DFT results

In₃PAsSb [Cm, no. 8], (100) in-plane biaxial strain of +2.4%
functional: PBEsol
lattice constant a: 14.28 angstrom
b lattice parameter: 4.447 angstrom
cell length c: 6.289 angstrom
ρ: 5.297 g/cc
average nearest-neighbor distance ⟨dNN⟩: 2.629 angstrom
d_min(Sb–first shell): 2.806 angstrom

In3Al2GaP3As3 [Cm], -1% uniaxial strain along [001]
functional: PBEsol
lattice constant a: 7.071 angstrom
b lattice parameter: 12.30 angstrom
cell length c: 6.994 angstrom
ρ: 4.537 g/cc
average nearest-neighbor distance ⟨dNN⟩: 2.423 angstrom
d_min(In–first shell): 2.519 angstrom

PBr3 [P63]
functional: r2SCAN+D3(BJ)
lattice constant a: 6.648 angstrom
cell length c: 6.975 angstrom
ρ: 3.368 g/cc
average nearest-neighbor distance ⟨dNN⟩: 2.237 angstrom
d_min(Br–first shell): 2.237 angstrom
maximum first-shell bond length around bromine: 2.237 angstrom
expt.: PBr3 (Pnma): density 3.47 g/cm³ (from unit cell)

Nb₂Ta₂HfC₅ [Cm, no. 8], (001) in-plane biaxial strain of +0.8%
functional: PBEsol
lattice constant a: 9.971 angstrom
b lattice parameter: 4.501 angstrom
cell length c: 7.099 angstrom
ρ: 11.53 g/cc
average nearest-neighbor distance ⟨dNN⟩: 2.226 angstrom
d_min(Nb–first shell): 2.220 angstrom

FeHg₃O₃F₃ [P1, no. 1]
functional: PBE+U
lattice constant a: 5.767 angstrom
b lattice parameter: 5.767 angstrom
cell length c: 6.190 angstrom

ReCl₆ [R-3, no. 148], uniaxial strain ∥ [0001]: -2%
functional: r2SCAN+rVV10
lattice constant a: 5.954 angstrom
cell length c: 15.92 angstrom
ρ: 4.067 g/cc
average nearest-neighbor distance ⟨dNN⟩: 2.283 angstrom
d_min(Cl–first shell): 2.283 angstrom
maximum first-shell bond length around chlorine: 2.283 angstrom

α-GeSe [Pnma]
functional: rev-vdW-DF2
lattice constant a: 11.07 angstrom
b lattice parameter: 3.898 angstrom
cell length c: 4.371 angstrom
ρ: 5.339 g/cc
average nearest-neighbor distance ⟨dNN⟩: 2.584 angstrom
d_min(Ge–first shell): 2.584 angstrom
expt.: a = 10.818, b = 3.833, c = 4.388 Å (powder XRD, on the paper's own axes), density 5.6 g/cm³

BaAuInAs2 [P3m1]
functional: PBEsol
lattice constant a: 4.451 angstrom
cell length c: 7.893 angstrom
ρ: 7.343 g/cc
average nearest-neighbor distance ⟨dNN⟩: 2.771 angstrom
d_min(As–first shell): 2.570 angstrom
maximum first-shell bond length around arsenic: 2.764 angstrom

α-Sn [Fd-3m, no. 227], (111) in-plane biaxial strain of +1%
functional: LDA
lattice constant a: 6.505 angstrom
ρ: 5.731 g/cc
average nearest-neighbor distance ⟨dNN⟩: 2.809 angstrom
d_min(Sn–first shell): 2.809 angstrom
maximum first-shell bond length around tin: 2.819 angstrom
out-of-plane strain ε⊥ for the (111) orientation: -0.706 %
expt.: unstrained Sn (gray tin, Fd-3m): density 5.765 g/cm³; unstrained Sn (α, diamond, Fd-3m): a = 6.489 Å (below 13 C)

Ga₂Co₉Fe₁₂B₆ [Fm-3m, no. 225]
functional: PBE
lattice constant a: 10.55 angstrom

GaAl [P4/mmm, no. 123], at 6 GPa
functional: PBE
lattice constant a: 2.898 angstrom
cell length c: 3.866 angstrom
ρ: 4.946 g/cc
average nearest-neighbor distance ⟨dNN⟩: 2.817 angstrom
d_min(Ga–first shell): 2.817 angstrom
maximum first-shell bond length around gallium: 2.898 angstrom

Ru₂SrBaO₆ [Amm2, no. 38], uniaxial strain ∥ [100]: +1%
functional: PBE
lattice constant a: 7.612 angstrom
b lattice parameter: 3.278 angstrom
cell length c: 10.41 angstrom
ρ: 6.685 g/cc
average nearest-neighbor distance ⟨dNN⟩: 2.137 angstrom
d_min(Sr–first shell): 2.558 angstrom